Calculated properties

crystal	symmetry	system	functional	calculated band gap [eV]	lab value
Na	Im$\bar{3}$m	-1% biaxial strain in the (110) plane	PBE	0.0	unstrained Na (bcc, Im-3m): band gap 0 eV (a metal, no gap)
zinc-blende AlSb	-	-	LDA	1.2	band gap 1.6 eV (sphalerite, 298 K)
β-Li$_3$N	-	+1.5% uniaxial strain along [1-100]	HSE06@PBE	2.3	unstrained Li3N (P6/mmm): band gap 2.2 eV (300 K)
SnSiO$_4$	I$\bar{4}$	on the lattice of GeSiO4	RPBE	3.4	-
CaAlSiH	P3m1	-3% biaxial strain in the (0001) plane, other dimensions held	HSE06@PBE	0.8	-
vacancy-ordered double perovskite Cs$_2$SnCl$_6$	-	-	GLLB-SC	5.1	band gap 3.9 eV (vacancy-ordered double perovskite)
Hf2TaC2N	P-3m1	-	r2SCAN	0.0	-
antifluorite K$_2$O	-	-	PBE	1.7	-
3R-CaGe2	R-3m	-	SCAN	0.0	-
BeZn$_2$S$_3$	P3m1	-	GW (G0W0 from PBE)	4.1	-
zinc-blende BeSe	F$\bar{4}$3m	-	HSE06@PBE	3.4	band gap 4.3 eV (adamantine, 300 K)
Zn3CdS4	P-43m	-	PBE	1.7	Cd0.25Zn0.75S (alloy, P63mc): band gap 3.2 eV (film, optical absorption)
chalcopyrite AgGaTe$_2$	-	-	HSE06@PBE	1.1	band gap 1.32 eV
MgCdTe2	P3m1	-	HSE06@PBE	2.1	-
LiBeSb	P4/nmm	-	LDA	0.7	-
chalcopyrite AgGaS2	I-42d	-	PBE	0.8	band gap 2.7 eV (77 K, photoluminescence excitation)